Calculated properties

| formula | symmetry | system | functional | remark | result | experiment |
|---|---|---|---|---|---|---|
| FeMoSi2 | P21 | - | GGA-PBEsol | - | net moment 0.1 μB per atom | - |
| 1T-HfS2 | - | biaxially strained by -1.5% in the (0001) plane | HSE06@PBE | - | calculated smallest direct gap 2.688 eV | - |
| Li3AgAuCl5 | Imm2 | - | PBE+D3(BJ) | without LO-TO splitting | top optical phonon 313 cm⁻¹ | - |
| ordered Ge2.5Si0.5N4 | R-3m | biaxially strained by +0.75% in the (11-20) plane | GGA-PBE | - | hole mass (harmonic mean over directions) 0.788 m_e; energy relative to the unstrained cell 1.632 meV/atom; mean in-plane stress, positive in tension 4.073 GPa | - |
| VMnAl2B2 | Amm2 | - | GGA-PBEsol | - | energy of formation -0.5 eV per atom | - |
| ordered MoS1.5Se0.5 | P-6m2 | P-6m2 ordering, 20% unlike pairs | r²SCAN | doubtful: it includes the strain energy of another functional's geometry | energy of formation -0.9 eV per atom | - |
| RuNbO4 | Cmmm | - | SevenNet-0 (machine-learned potential) | - | volume 12 Å³ per atom | - |
| MgSn3O4 | Cm | +2.4% uniaxial strain along [001] | PBE+D3(BJ) | - | volume 16 Å³ per atom | - |
| KBr | Pm-3m | - | GGA-PBE | without LO-TO splitting | top optical phonon 76 cm⁻¹ | KBr (Fm-3m): highest zone-centre phonon 115 cm⁻¹ (film, far-infrared transmission) |
| ordered CaZr0.5Hf0.5O3 | I4/m | - | SevenNet-l3i5 (machine-learned potential) | - | energy of formation -3.3 eV per atom | - |
| SnSi5C6 | P3m1 | - | DFT-LDA | doubtful: it includes the strain energy of another functional's geometry | energy of formation 0.0 eV per atom | - |
| Lu2Si2O7 | Fd-3m | +1% [110] uniaxial strain | GGA-PBEsol | - | energy relative to the unstrained cell 0.990 meV/atom; uniaxial stress, positive in tension 3.376 GPa | - |
| Sb2Se3 | - | sheet, constrained to the Sb2S3 lattice | GGA-PBE | - | electron affinity 4.1 eV | - |
| KTiSSe | Pmm2 | - | SevenNet-0 (machine-learned potential) | - | energy of formation -1.2 eV per atom | - |
| BaPbZr2O6 | Amm2 | -1.2% biaxial strain in the (001) plane | PET-OMat-S (machine-learned potential) | - | energy relative to the unstrained cell 3.355 meV/atom; mean in-plane stress, positive in tension -2.932 GPa | - |
| GeBiSbTe4 | - | sheet, +1% in-plane uniaxial strain perpendicular to the shortest lattice vector | GGA-PBE | - | electron affinity 4.2 eV | - |
| Mn2RuPt | P4/mmm | at 2 GPa | GGA-PBEsol | - | volume 14 Å³ per atom | - |
| Nb5Ti3N8 | P2/m | -2% uniaxial strain along [010] | GGA-PBEsol | - | volume 10 Å³ per atom | - |
| CdMnO2 | R-3m | +2.25% biaxial strain in (0001), no Poisson relaxation | GGA-PBE | not the ground state | net moment 1.2 μB per atom | - |
| RuNi2Ge | Fm-3m | - | GGA-PBEsol | - | density of states within about 0.2 eV of the Fermi level 1.250 states/eV per atom; mean Fermi velocity 1.735 10⁵ m/s | - |
| In2GaP3 | Cm | - | GGA-PBE | doubtful | static permittivity 14 | - |
| BeHg3Zn2S6 | Cm | - | r²SCAN | - | mean electron mass 0.13 electron masses | - |
| Au2In3Sn | R3m | - | PET-OMAD-S (machine-learned potential) | - | volume 24 Å³ per atom | - |
| ordered PbTe0.5S0.5 | P4/mmm | - | r²SCAN | - | elastic constant C33 123.2 GPa; elastic constant C44 16.16 GPa; Poisson's ratio (Hill average) 0.256; longitudinal speed of sound in a polycrystal 3.342 km/s; transverse speed of sound in a polycrystal 1.913 km/s; elastic Debye temperature 201.2 K | - |
| Ag3Cu3SnSb | Pmm2 | - | GGA-PBE | - | volume 17 Å³ per atom | - |
| CdPtH6 | R-3 | - | HSE06@PBE | - | calculated band gap 1.7 eV | - |
| PdCo3 | R-3m | biaxially strained by -1.5% in the (0001) plane | MEAM (force field) | - | energy relative to the unstrained cell 6.606 meV/atom; mean in-plane stress, positive in tension -6.024 GPa | - |
| ordered LiTa0.5Nb0.5O3 | C2 | biaxially strained by -1% in the (100) plane | r²SCAN | - | volume 12 Å³ per atom | - |
| ordered Cd0.25Zn0.75S0.75Se0.25 | P3m1 | - | GGA-PBEsol | without LO-TO splitting | top optical phonon 337 cm⁻¹ | - |
| InPS4 | I-4 | +2% biaxial strain in (001), no Poisson relaxation | GGA-PBE | - | energy relative to the unstrained cell 1.697 meV/atom; mean in-plane stress, positive in tension 0.578 GPa | - |
| AgBiO2 | Pmc21 | biaxially strained by -2% in the (001) plane | PET-OMAD-S+D3(BJ) (machine-learned potential) | doubtful: it relaxed to a cell whose proportions differ from the given one's by over 8% | energy relative to the unstrained cell 4.772 meV/atom; mean in-plane stress, positive in tension -2.794 GPa | - |
| Pb2ZrSnO6 | P4mm | - | r²SCAN | - | volume 14 Å³ per atom | - |